| Formula | Space group | Case | experiment | Method | Total magnetic moment per atom [μB per atom] |
|---|---|---|---|---|---|
| KMnI3 | P63/mmc | - | - | PBE | 0.00 |
| CoPd | R-3m | in the unit cell of CoCu | unstrained CoPd (alloy, Fm-3m): saturation moment per atom = 1.165 μB (magnetic induction) | optB88-vdW | 1.01 |